Experiment gives unstrained Fe (Im-3m) a band gap of 0 eV (a metal, no gap). cubic Fe (space group Im-3m, #229) (ε_biax = -1.6% in the (001) plane) was studied in WC, where its calculated band gap equals 0.00 eV.

orthorhombic Sn8AuCo (space group C222, #21) (uniaxially strained by -3% along [100]) was studied in DFT (PBEsol), where its calculated band gap equals 0.00 eV.

1T-MnTe2 was studied in rev-vdW-DF2, where its calculated band gap equals 0.00 eV.

monoclinic Ge2BiSb3Te8 (space group Pm, #6) was studied in HSE06@PBE (remark: doubtful: the k-points may have missed a band edge, or a crossing of bands), where its calculated band gap equals 0.44 eV.